r2SCAN meta-GGA predicts that orthorhombic ScCaSi (Pnma, No. 62) has a largest atomic moment of 0.40 μB, a magnetisation of 0.16 T, a size of the spin polarisation at Fermi level of 99 % and a lead of parallel spins over the best other order of 20 meV per magnetic atom.

GGA-PBE gives hexagonal AgSrGe (P6<sub>3</sub>/mmc, No. 194) a largest atomic moment of 0.08 μB, a magnetisation of 0.04 T, a size of the spin polarisation at Fermi level of 47 % and a lead of parallel spins over the best other order of 9.1 meV per magnetic atom.

r2SCAN meta-GGA predicts that tetragonal Fe<sub>2</sub>SrAs<sub>2</sub> (I4/mmm, No. 139) has a largest atomic moment of 2.86 μB, a magnetisation of 0.00 T, a size of the spin polarisation at Fermi level of 0.0 % and a lead of parallel spins over the best other order of -226 meV per magnetic atom. In experiments on it, the ordered moment is 1.01 μB (for Fe, in the slightly orthorhombic phase below 205 K, at 1.5 K, by neutron diffraction, on a powder).

BEEF-vdW predicts that hexagonal Ba<sub>2</sub>LiP (P6<sub>3</sub>/mmc, No. 194) has a largest atomic moment of 0.06 μB, a magnetisation of 0.04 T and a size of the spin polarisation at Fermi level of 40 %.

r2SCAN meta-GGA predicts that tetragonal FeNdSi (P4/nmm, No. 129) (remark: 4f moments left out) has a largest atomic moment of 2.43 μB, a magnetisation of 0.00 T, a size of the spin polarisation at Fermi level of 0.0 % and a lead of parallel spins over the best other order of -125 meV per magnetic atom. Measurements on it find a saturation moment per atom of 0.467 μB (PbFCl type).

r2SCAN+U gives rhombohedral V<sub>2</sub>MnO<sub>7</sub> (R-3, No. 148) a largest atomic moment of 2.56 μB, a magnetisation of 0.00 T and a lead of parallel spins over the best other order of -1 meV per magnetic atom.

r2SCAN meta-GGA gives orthorhombic NiBaN (Pbcm, No. 57) a largest atomic moment of 0.56 μB, a magnetisation of 0.00 T, a size of the spin polarisation at Fermi level of 0.0 % and a lead of parallel spins over the best other order of -30 meV per magnetic atom.

r2SCAN+rVV10 predicts that monoclinic TaZrTe<sub>4</sub> (Cm, No. 8) (remark: the magnetic order is undecided) has a largest atomic moment of 0.43 μB, a magnetisation of 0.07 T, a size of the spin polarisation at Fermi level of 55 % and a lead of parallel spins over the best other order of 1 meV per magnetic atom.

r2SCAN meta-GGA predicts that Mn16Al26Pb5 (P4/mmm) (remark: the magnetic order is undecided) has a largest atomic moment of 3.12 μB, a magnetisation of 0.00 T, a size of the spin polarisation at Fermi level of 0.0 % and a lead of parallel spins over the best other order of -23 meV per magnetic atom.

r2SCAN meta-GGA predicts that hexagonal Pt<sub>3</sub>U (P6<sub>3</sub>/mmc, No. 194) has a largest atomic moment of 1.74 μB, a magnetisation of 0.31 T, a size of the spin polarisation at Fermi level of 78 % and a lead of parallel spins over the best other order of 14 meV per magnetic atom. Measurements on it find an ordered moment of 0.02 μB (for U, neutron diffraction).

r2SCAN meta-GGA predicts that tetragonal NbFeRa<sub>2</sub>O<sub>6</sub> (I4/mmm, No. 139) has a largest atomic moment of 3.80 μB, a magnetisation of 0.00 T and a lead of parallel spins over the best other order of -117 meV per magnetic atom.

r2SCAN meta-GGA gives hexagonal VZrAs (P-62m, No. 189) a largest atomic moment of 1.46 μB, a magnetisation of 0.33 T, a size of the spin polarisation at Fermi level of 27 % and a lead of parallel spins over the best other order of 65 meV per magnetic atom.

r2SCAN+rVV10 predicts that Y2H3S (P4/nmm) has a largest atomic moment of 0.03 μB, a magnetisation of 0.03 T, a size of the spin polarisation at Fermi level of 0.0 % and a lead of parallel spins over the best other order of 4 meV per magnetic atom.

r2SCAN+rVV10 predicts that NiTiNbSe6 (P3m1) (remark: the magnetic order is undecided) has a largest atomic moment of 0.08 μB, a magnetisation of 0.01 T, a size of the spin polarisation at Fermi level of 10 % and a lead of parallel spins over the best other order of 0.5 meV per magnetic atom.

r2SCAN+rVV10 gives cubic Al<sub>2</sub>K<sub>3</sub>As<sub>3</sub> (F-43m, No. 216) a largest atomic moment of 0.14 μB, a magnetisation of 0.04 T, a size of the spin polarisation at Fermi level of 100 % and a lead of parallel spins over the best other order of 37 meV per magnetic atom.

r2SCAN meta-GGA gives monoclinic Ni<sub>2</sub>Gd<sub>3</sub> (C2/m, No. 12) a largest atomic moment of 7.25 μB, a magnetisation of 2.33 T, a size of the spin polarisation at Fermi level of 15 % and a lead of parallel spins over the best other order of 11 meV per magnetic atom. Experimentally, it has a net moment of 4.2 μB/atom (at 5 K, by magnetisation, on a polycrystal).

r2SCAN meta-GGA predicts that orthorhombic AlGaFe<sub>3</sub>B<sub>3</sub> (Cmcm, No. 63) has a largest atomic moment of 1.65 μB, a magnetisation of 0.00 T, a size of the spin polarisation at Fermi level of 0.0 % and a lead of parallel spins over the best other order of -13 meV per magnetic atom.

r2SCAN meta-GGA gives ReMn3Os2 (P4/mmm) a largest atomic moment of 3.18 μB, a magnetisation of 1.17 T, a size of the spin polarisation at Fermi level of 80 % and a lead of parallel spins over the best other order of 48.1 meV per magnetic atom.

r2SCAN meta-GGA gives NpTe2 (P4/nmm) a largest atomic moment of 3.89 μB and a size of the spin polarisation at Fermi level of 24 %.

r2SCAN meta-GGA predicts that tetragonal Fe<sub>2</sub>MnCoN<sub>4</sub> (I-42m, No. 121) has a largest atomic moment of 3.03 μB, a magnetisation of 0.00 T and a size of the spin polarisation at Fermi level of 91 %.

r2SCAN meta-GGA predicts that Nb4VSn2Si (I4/mcm) has a largest atomic moment of 1.66 μB, a magnetisation of 0.00 T, a size of the spin polarisation at Fermi level of 0.0 % and a lead of parallel spins over the best other order of -141 meV per magnetic atom.

r2SCAN meta-GGA gives GdMo2SbO9 (C2/c) (remark: the magnetic order is undecided) a largest atomic moment of 6.89 μB and a magnetisation of 0.39 T.

GGA-PBE gives tetragonal ZrLaSb (P4/nmm, No. 129) a largest atomic moment of 0.12 μB, a magnetisation of 0.04 T, a size of the spin polarisation at Fermi level of 2 % and a lead of parallel spins over the best other order of 3 meV per magnetic atom.

r2SCAN meta-GGA predicts that tetragonal Cu<sub>3</sub>YBa<sub>2</sub>O<sub>6</sub> has a largest atomic moment of 0.50 μB, a magnetisation of 0.00 T and a lead of parallel spins over the best other order of -62 meV per magnetic atom. Measurements on it find an ordered moment of 0.64 μB (for Cu, low temperature, neutron diffraction).